DFT-HSE06 predicts that orthorhombic NiFeO5P (Pnma, no. 62) has a theoretical lowest direct bandgap of 3.56 eV.

DFT-HSE06 gives beta-SnS (Cmcm) a theoretical lowest direct bandgap of 1.11 eV and a theoretical E_g (with SOC) of 0.55 eV. As measured, SnS (herzenbergite, Pnma) has a band gap of 1.1 eV (indirect). As measured, SnS (orthorhombic layered, Pnma) has a smallest direct gap of 1.33 eV (single crystal, 300 K, spectroscopic ellipsometry).

r2SCAN+U+rVV10 gives Ti3SnO8 (P2) a theoretical lowest direct bandgap of 3.13 eV.

DFT-HSE06 predicts that monoclinic Li2SnO6H6 (P2_1/c, no. 14) has a theoretical lowest direct bandgap of 5.92 eV.